Computed values

Compound  Symmetry  Case  Method  Remark  Result  measured
delta-Ni5Ga3  -  +1% uniaxial strain along [001]  PET-OMAD-S (machine-learned potential)  -  cell volume per atom 11 Å^3/atom  unstrained Ni5Ga3 (Cmmm): volume 11.92 Å³/atom (diffraction)
WMoO6  P4mm  -  DFT-PBEsol  doubtful  shortest Mo nearest-neighbour distance 1.717 Å  -